Computed values

Calculations on CdPbS4Sn2 in C2/m with DFT (PBEsol) yield an a of 13.27 Å, a unit cell dimension b of 4.050 Å, a cell parameter along the c axis of 7.074 Å, a D_calc of 6.088 g/cm3, a mean nearest-neighbor separation of 2.757 Å and a β (conventional cell) of 100.5 °.

Calculations on Ge2SeTe in R-3m with DFT (PBEsol) yield an a of 4.054 Å, a cell parameter along the c axis of 19.79 Å, a D_calc of 6.223 g/cm3 and a mean nearest-neighbor separation of 2.833 Å.

With PBE+D3(BJ), we obtain for GeS2SnTe2 in Pm (P = 6 GPa) an a of 5.654 Å, a unit cell dimension b of 3.745 Å, a cell parameter along the c axis of 6.183 Å, a D_calc of 6.521 g/cm3, a mean nearest-neighbor separation of 2.611 Å and a minimum distance from S to its nearest neighbors of 2.376 Å.

Calculations on Mo3S5TaTe3 in Pm ((001) in-plane biaxial strain of -3.6%) with PBE+D3(BJ) yield an a of 5.527 Å, a unit cell dimension b of 3.099 Å, a cell parameter along the c axis of 13.25 Å, a D_calc of 7.404 g/cm3, a mean nearest-neighbor separation of 2.476 Å and a minimum distance from Ta to its nearest neighbors of 2.385 Å.

With DFT (PBE), we obtain for inverse spinel Cd2O4Sn in Imma an a of 6.529 Å, a unit cell dimension b of 6.571 Å, a cell parameter along the c axis of 9.573 Å, a D_calc of 6.591 g/cm3, a mean nearest-neighbor separation of 2.146 Å and a minimum Sn–neighbor distance d_min of 2.064 Å.

With DFT (PBE), we obtain for AlCoMnSi in F-43m (-0.75% strain applied along the [111] axis) an a of 5.631 Å, a D_calc of 6.285 g/cm3, a mean nearest-neighbor separation of 2.420 Å, a minimum distance from Al to its nearest neighbors of 2.426 Å, a maximum first-shell Al–neighbour separation r_max of 2.442 Å and an average lateral strain of 0.191 %.

With PBE+D3(BJ), we obtain for PtSe4Zr in P2/m an a of 5.891 Å, a unit cell dimension b of 3.753 Å, a cell parameter along the c axis of 6.038 Å, a D_calc of 7.500 g/cm3, a mean nearest-neighbor separation of 2.583 Å and a β (conventional cell) of 92.98 °.

With DFT (PBE), we obtain for CSi3 in R3m (-1.5% strain applied along the [1-100] axis) an a of 3.369 Å, a cell parameter along the c axis of 17.79 Å, a D_calc of 2.722 g/cm3, a mean nearest-neighbor separation of 2.024 Å, a minimum distance from Si to its nearest neighbors of 1.917 Å and a maximum first-shell Si–neighbour separation r_max of 2.350 Å.

Calculations on AsIn2P in P-4m2 with DFT (PBE) yield an a of 4.296 Å, a cell parameter along the c axis of 6.071 Å, a D_calc of 4.974 g/cm3 and a mean nearest-neighbor separation of 2.615 Å.

With DFT (PBE), we obtain for cubic perovskite GeI3Rb (P = 1 GPa) an a of 5.887 Å, a D_calc of 4.386 g/cm3, a mean nearest-neighbor separation of 3.187 Å, a minimum distance from Ge to its nearest neighbors of 2.943 Å, a maximum first-shell Ge–neighbour separation r_max of 2.943 Å and a relative volume variation of -4.797 %. Measurements on GeI3Rb (Pm-3m) at ambient pressure find a = 5.994 Å (diffraction).

With r2SCAN meta-GGA, we obtain for As5In6P in Cm ((100) in-plane biaxial strain of -3%) an a of 19.23 Å, a unit cell dimension b of 4.170 Å, a cell parameter along the c axis of 8.341 Å, a D_calc of 5.568 g/cm3, a mean nearest-neighbor separation of 2.593 Å and a minimum distance from As to its nearest neighbors of 2.608 Å.

Calculations on Mg14SiBi in Amm2 with DFT (PBE) yield an a of 10.22 Å, a unit cell dimension b of 6.487 Å, a cell parameter along the c axis of 10.97 Å, a D_calc of 2.636 g/cm3, a mean nearest-neighbor separation of 3.100 Å and a minimum distance from Mg to its nearest neighbors of 3.023 Å.

Calculations on In2PSb in R3m (+0.8% biaxial strain in the (11-20) plane) with DFT (PBEsol) yield an a of 4.399 Å, a cell parameter along the c axis of 21.75 Å, a D_calc of 5.263 g/cm3, a mean nearest-neighbor separation of 2.627 Å, a minimum distance from P to its nearest neighbors of 2.556 Å and a maximum first-shell P–neighbour separation r_max of 2.650 Å.

With PBE+D3(BJ), we obtain for MoReS8W2 in Imm2 (-3.6% strain applied along the [100] axis) an a of 3.025 Å, a unit cell dimension b of 24.39 Å, a cell parameter along the c axis of 5.499 Å, a D_calc of 7.417 g/cm3, a mean nearest-neighbor separation of 2.387 Å and a minimum distance from W to its nearest neighbors of 2.387 Å.

With DFT (PBEsol), we obtain for TiVO4 in I-4m2 (at 16 GPa) an a of 3.726 Å, a cell parameter along the c axis of 8.555 Å, a D_calc of 4.553 g/cm3, a mean nearest-neighbor separation of 1.875 Å, a minimum distance from O to its nearest neighbors of 1.871 Å and a maximum first-shell O–neighbour separation r_max of 1.966 Å.

With r2SCAN meta-GGA, we obtain for In2Ga2P2SbAs in Pm (Pm order with 46% unlike pairs) an a of 6.846 Å, a unit cell dimension b of 4.153 Å, a cell parameter along the c axis of 7.216 Å, a D_calc of 5.081 g/cm3 and a mean nearest-neighbor separation of 2.473 Å.

Calculations on Co2OS in P-6m2 (P = 5 GPa) with DFT (PBEsol) yield an a of 3.009 Å, a cell parameter along the c axis of 4.992 Å, a D_calc of 7.037 g/cm3, a mean nearest-neighbor separation of 2.138 Å, a minimum distance from S to its nearest neighbors of 2.136 Å and a maximum first-shell S–neighbour separation r_max of 2.136 Å.

Calculations on NbS4Sn in C2/m with PBE+D3(BJ) yield an a of 12.83 Å, a unit cell dimension b of 3.513 Å, a cell parameter along the c axis of 6.445 Å, a D_calc of 4.479 g/cm3, a mean nearest-neighbor separation of 2.491 Å and a β (conventional cell) of 119.8 °.

Calculations on In2S3 in I41/amd with DFT-LDA yield an a of 7.567 Å, a cell parameter along the c axis of 32.21 Å, a D_calc of 4.694 g/cm3, a mean nearest-neighbor separation of 2.494 Å, a minimum distance from In to its nearest neighbors of 2.456 Å and a maximum first-shell In–neighbour separation r_max of 2.669 Å. Measurements on it find a = 7.623, c = 32.358 Å (tetragonal beta, ordered-vacancy defect spinel, 309 K, synchrotron powder XRD) and a density of 4.63 g/cm³ (β, 300 K).

Calculations on As5Ga3In2 in C2 (-1.2% strain applied along the [100] axis) with DFT (PBEsol) yield an a of 12.84 Å, a unit cell dimension b of 5.864 Å, a cell parameter along the c axis of 9.127 Å, a D_calc of 5.484 g/cm3, a mean nearest-neighbor separation of 2.485 Å and a minimum distance from Ga to its nearest neighbors of 2.450 Å.

With DFT (PBEsol), we obtain for Nb2O5 in I4/mmm an a of 5.230 Å, a cell parameter along the c axis of 9.613 Å, a D_calc of 3.357 g/cm3, a mean nearest-neighbor separation of 1.905 Å and a minimum Nb–neighbor distance d_min of 1.886 Å. Experiment gives Nb2O5 (phase not stated) a density of 4.47 g/cm³ (given as specific gravity).

Calculations on BaO6SrTi2 in Fm-3m (-1.5% strain applied along the [111] axis) with DFT (PBEsol) yield an a of 7.844 Å, a D_calc of 5.736 g/cm3, a mean nearest-neighbor separation of 2.120 Å, a minimum distance from Ba to its nearest neighbors of 2.756 Å, a maximum first-shell Ba–neighbour separation r_max of 2.790 Å and an average lateral strain of 0.354 %.

With DFT (PBEsol), we obtain for CGeSiSn in Pmm2 (P = 10 GPa) an a of 3.072 Å, a unit cell dimension b of 3.975 Å, a cell parameter along the c axis of 5.349 Å, a D_calc of 5.883 g/cm3, a mean nearest-neighbor separation of 2.055 Å and a minimum distance from C to its nearest neighbors of 1.846 Å.

Calculations on GeSi3Sn2 in Imm2 (+3% strain applied along the [010] axis) with DFT (PBEsol) yield an a of 4.043 Å, a unit cell dimension b of 4.263 Å, a cell parameter along the c axis of 17.47 Å, a D_calc of 4.350 g/cm3, a mean nearest-neighbor separation of 2.474 Å and a minimum distance from Si to its nearest neighbors of 2.399 Å.

With r2SCAN meta-GGA, we obtain for AsGa2In2P3 in R3m (-1.5% strain applied along the [0001] axis) an a of 4.059 Å, a cell parameter along the c axis of 39.32 Å, a D_calc of 4.766 g/cm3, a mean nearest-neighbor separation of 2.426 Å, a minimum distance from In to its nearest neighbors of 2.507 Å and a maximum first-shell In–neighbour separation r_max of 2.596 Å.

With DFT (PBE), we obtain for CoGeNiSi in Pmc21 an a of 3.272 Å, a unit cell dimension b of 5.901 Å, a cell parameter along the c axis of 5.287 Å, a D_calc of 7.104 g/cm3, a mean nearest-neighbor separation of 2.309 Å and a minimum distance from Ni to its nearest neighbors of 2.293 Å.

With DFT (PBE), we obtain for Ca3Al2N4 in C2/c (+1% uniaxial strain along [001]) an a of 10.58 Å, a unit cell dimension b of 8.287 Å, a cell parameter along the c axis of 5.598 Å, a D_calc of 3.119 g/cm3, a mean nearest-neighbor separation of 2.099 Å and a minimum distance from Al to its nearest neighbors of 1.912 Å. As measured, unstrained Ca3Al2N4 (monoclinic, first polymorph) has a density of 3.097 g/cm³ (single crystal, calculated from X-ray cell).

Calculations on Co6Ge5SiZr in P-6m2 (+0.5% strain applied along the [1-100] axis) with DFT (PBEsol) yield an a of 4.996 Å, a cell parameter along the c axis of 7.649 Å, a D_calc of 8.421 g/cm3, a mean nearest-neighbor separation of 2.404 Å, a minimum distance from Zr to its nearest neighbors of 2.610 Å and a maximum first-shell Zr–neighbour separation r_max of 3.162 Å.

Calculations on WRuO4 in Cmmm with DFT (PBE) yield an a of 6.817 Å, a unit cell dimension b of 6.909 Å, a cell parameter along the c axis of 2.830 Å, a D_calc of 8.693 g/cm3, a mean nearest-neighbor separation of 1.977 Å and a minimum distance from Ru to its nearest neighbors of 2.027 Å.

With DFT (PBE), we obtain for Pt3RuSi4Zr4 in Pm (+2% strain applied along the [010] axis) an a of 6.596 Å, a unit cell dimension b of 4.012 Å, a cell parameter along the c axis of 7.516 Å, a D_calc of 9.714 g/cm3, a mean nearest-neighbor separation of 2.583 Å and a minimum distance from Ru to its nearest neighbors of 2.439 Å.

Calculations on BaO20Sr in P422 with PBE+D3(BJ) yield an a of 5.729 Å, a cell parameter along the c axis of 9.106 Å, a D_calc of 3.028 g/cm3, a mean nearest-neighbor separation of 1.400 Å and a maximum first-shell O–neighbour separation r_max of 1.278 Å.

With DFT (PBE), we obtain for As3Ga2In in Cm an a of 15.51 Å, a unit cell dimension b of 4.163 Å, a cell parameter along the c axis of 9.951 Å, a D_calc of 5.146 g/cm3, a mean nearest-neighbor separation of 2.524 Å and a β (conventional cell) of 105.9 °.